{"formula": "CsICl6", "sg": "R-3, rhombohedral", "case": "-4.5% biaxial strain in the (0001) plane", "xc": "TASK", "remark": "doubtful", "mh* (harmonic average over directions) [m0]": 3.134}
{"formula": "Cr2Pd3Pt5", "sg": "Pm, monoclinic", "case": "spins alternating (001) planes", "xc": "AM05", "remark": "doubtful: it includes the strain energy of another functional's geometry", "total energy with respect to the ferromagnetically initialized calculation [meV per Cr atom]": -161.8}
{"formula": "MoRu2Zn", "sg": "Fm-3m, cubic", "xc": "r²SCAN", "heat of formation [eV atom⁻¹]": -0.11}
{"formula": "Ta2W3Ni", "sg": "C2, monoclinic", "case": "at 8 GPa", "xc": "r2SCAN+SOC", "theoretical bandgap [eV]": 0.00}
{"formula": "KYCoCl6", "sg": "P312, trigonal", "xc": "PBEsol+DMFT", "largest long-lived d-shell local moment in the paramagnetic state [Bohr magnetons]": 2.867, "largest instantaneous d-shell magnetic moment [Bohr magnetons]": 2.891}
{"formula": "ruthenium tetraphosphide", "sg": "C2221, orthorhombic", "xc": "HSE06", "mean atomic volume [A^3/atom]": 15.3, "expt.": "RuP4 (P-1): volume = 15.44 Å³/atom (diffraction)"}
{"formula": "FeNi3Si2", "sg": "P-6m2, hexagonal", "xc": "r²SCAN", "ρ [g cm⁻³]": 7.352, "mean NN distance [Å]": 2.321, "a [Å]": 3.919, "lattice parameter c [Å]": 4.892, "average nearest-neighbor distance at the 11-coordinate Fe site [Å]": 2.466}
{"formula": "KNi2S2", "sg": "I4/mmm", "xc": "r²SCAN", "ρ [g cm⁻³]": 4.107, "mean NN distance [Å]": 2.449, "a [Å]": 3.793, "lattice parameter c [Å]": 12.40, "average nearest-neighbor distance at the 4-coordinate Ni site [Å]": 2.237, "expt.": "a = 3.792, c = 12.819 Å (300 K, synchrotron X-ray powder diffraction)"}